Computed values

ordered CdS0.6Te0.4 [I-4m2], [001] axis strained uniaxially by -0.75%; revPBE0; calculated electronic band gap: 2.11 eV [experimental value: CdS0.6Te0.4 (alloy): optical gap = 1.54 eV (film, direct allowed transition, Tauc plot)]
tetragonal FeCo; HSE06 hybrid DFT; atomic volume: 11.8 A^3/atom [experimental value: FeCo (Pm-3m): volume = 11.66 Å³/atom (diffraction)]
LaCo2Ag [P4/mmm]; GGA-PBEsol; density: 9.305 g/cm^3; mean nearest-neighbour distance: 2.791 angstrom; lattice parameter a: 4.221 angstrom; c lattice constant: 3.651 angstrom; mean distance d_avg of the 12 nearest atoms from the La site: 2.856 angstrom
ω-Ta [P6/mmm]; HSE03; minimum optical phonon frequency ω_min at the Γ point (imaginary modes negative): -94.48 cm⁻¹
AlGaPSb [Cc]; HSE06 hybrid DFT; formation energy: -0.41 eV atom⁻¹
TiPtNiZn [I-4m2]; GGA-PBEsol; average DOS within approximately ±0.2 eV of the Fermi level: 0.639 states/eV per atom; average band velocity magnitude at E_F: 1.542 10⁵ m/s; G_H: 66.38 GPa; Young's modulus E in the Hill approximation: 179.1 GPa; single-crystal elastic constant C11: 227.9 GPa; single-crystal elastic constant C12: 185.4 GPa
Ge3SSeTe [Cm]; GGA-PBEsol; atomic volume: 22.5 A^3/atom
RbFeIrAs2 [I-4m2]; HSEsol (remark: doubtful: it relaxed to a cell whose proportions differ from the given one's by over 8%); max. Γ phonon freq. (computed cell): 293.3 cm⁻¹; largest local spin magnetic moment μ_spin: 2.971 Bohr magnetons
GaAl3P3Sb [R3m]; GFN1-xTB (tight binding); K_0: 71 GPa
GaAlN2 [P4/mmm], at 12 GPa; r2SCAN meta-GGA (remark: without LO-TO splitting); highest Γ-point phonon frequency: 718 cm⁻¹
ordered PtSe0.5S0.5 [Fmmm]; PET-MAD-S 1.6 (machine-learned potential); max. Γ phonon freq. (computed cell): 407.1 cm⁻¹; energy relative to the composition-weighted average of PtS and PtSe in their P42/mmc forms: 26.17 meV/atom
CaTlSeI [R3m]; r2SCAN+rVV10; formation energy: -1.55 eV atom⁻¹
Zn3Sc2Os [P4/mmm]; HSE06 hybrid DFT; atomic volume: 16.9 A^3/atom
MgFePt2 [P4/mmm], biaxially strained by +1% in the (001) plane, cell otherwise fixed; r2SCAN+SOC; net magnetization: 0.95 μB/atom
Ca2LaBiO6 [C2/m], fixed Ca2LaNbO6 cell; r2SCAN meta-GGA; minimum optical phonon frequency ω_min at the Γ point (imaginary modes negative): -84.33 cm⁻¹; mean high-frequency relative permittivity: 4.144; isotropically averaged refractive index n(λ → ∞): 2.036
Bi2As2STe5 [R3m]; rVV10; minimum optical phonon frequency ω_min at the Γ point (imaginary modes negative): 17.80 cm⁻¹